{"compound": "Mo-Al compound MoAl₂", "space_group": "I4/mmm", "method": "DFT-PBEsol", "average volume per atom [Å³ per atom]": 15.1}
{"compound": "Co₄NiVS₈ (cobalt nickel vanadium sulfide)", "space_group": "R3m", "system": "+2% (0001) biaxial strain", "method": "DFT (r2SCAN)", "average volume per atom [Å³ per atom]": 15.4}
{"compound": "Ti3Ga", "space_group": "I4/mmm", "measured": "Ti3Ga (P63/mmc): volume 16.54 Å³/atom (diffraction)", "method": "PET-OMat-S (machine-learned potential)", "average volume per atom [Å³ per atom]": 16.4}
{"compound": "BaCaZr2O6", "space_group": "P4/mmm", "method": "SevenNet-0 (machine-learned potential)", "average volume per atom [Å³ per atom]": 14.9}
{"compound": "C14H24Sn2", "space_group": "C2/m", "method": "r2SCAN+D3(BJ)", "average volume per atom [Å³ per atom]": 10.6}
{"compound": "Ag₃VSe₄ (silver vanadium selenide)", "space_group": "P-43m", "method": "DFT-PBEsol", "average volume per atom [Å³ per atom]": 27.5}
{"compound": "Al₃InAsSb₃", "space_group": "Amm2", "method": "r2SCAN+D3(BJ)", "average volume per atom [Å³ per atom]": 28.7}
{"compound": "CBrN", "space_group": "P4/nmm", "system": "P = 1 GPa", "method": "PBEsol+D3(BJ)", "average volume per atom [Å³ per atom]": 19.2}